LDA run on hcp Mg (space group P63/mmc, No. 194) (remark: doubtful) finished: density of states within about 0.4 eV of the Fermi energy = 0.354 states/eV per atom
PBEsol run on LiMg (space group Cmme, No. 67), 2:2 superlattice finished: density of states within about 0.4 eV of the Fermi energy = 0.399 states/eV per atom
revPBE run on AlB2-type TaB2 (space group P6/mmm, No. 191) finished: density of states within about 0.4 eV of the Fermi energy = 0.321 states/eV per atom
LAK run on B2 MoW finished: density of states within about 0.4 eV of the Fermi energy = 0.444 states/eV per atom
optB88-vdW run on V (space group Im-3m) finished: density of states within about 0.4 eV of the Fermi energy = 1.581 states/eV per atom
LDA run on Ti (space group Fm-3m, No. 225) finished: density of states within about 0.4 eV of the Fermi energy = 1.649 states/eV per atom, Drude plasma energy ħω_p averaged over directions = 6.112 eV, ρ0λ averaged over transport directions = 5.144 10⁻¹⁶ Ω m² [experiment: Ti (P63/mmc): plasma energy = 2.52 eV (Drude fit by eye to infrared optical constants)]
LAK run on Al (space group Fm-3m) (remark: doubtful) finished: density of states within about 0.4 eV of the Fermi energy = 0.372 states/eV per atom
PBE run on B2 YAu (space group Pm-3m, No. 221) finished: density of states within about 0.4 eV of the Fermi energy = 0.685 states/eV per atom
PBEsol run on BaCd (space group R-3m, No. 166) finished: density of states within about 0.4 eV of the Fermi energy = 0.814 states/eV per atom, arithmetic mean of the Voigt and Reuss shear moduli = 14.68 GPa, E_Hill = 36.60 GPa, second-order elastic constant C11 = 46.89 GPa, second-order elastic constant C12 = 14.04 GPa, second-order elastic constant C13 = 10.84 GPa
revPBE run on rock-salt TiN (space group Fm-3m) finished: density of states within about 0.4 eV of the Fermi energy = 0.407 states/eV per atom
rSCAN run on TaTiRh6 (space group Fm-3m, No. 225) finished: density of states within about 0.4 eV of the Fermi energy = 0.656 states/eV per atom
PBE run on AlB2-type ZrB2 (space group P6/mmm) finished: density of states within about 0.4 eV of the Fermi energy = 0.094 states/eV per atom